First-principles data

Crystal & Space group & Case & experiment & Functional & Remark & Result \\
\hline
As1 Cs3 Nb2 Se11 & Cc & geometry from r2SCAN plus rVV10 nonlocal correlation & - & PBEsol+DMFT at 600 K with a fixed double counting, paramagnetic & - & computed VBM–CBM gap 1.50 eV \\
PbFe12O19 & P63/mmc & - & - & LAK & - & ΔH$_{f}$ -1.81 eV/atom \\
In4 P6 S18 & P2$_{1}$/c & - & - & B3LYP & it relaxed far from the starting structure & computed VBM–CBM gap 2.70 eV \\
B4 O7 Sr1 & Pmn2$_{1}$ & - & optical gap 10.33 eV (orthorhombic Pmn21, optical absorption edge) & AM05 & - & computed VBM–CBM gap 7.24 eV \\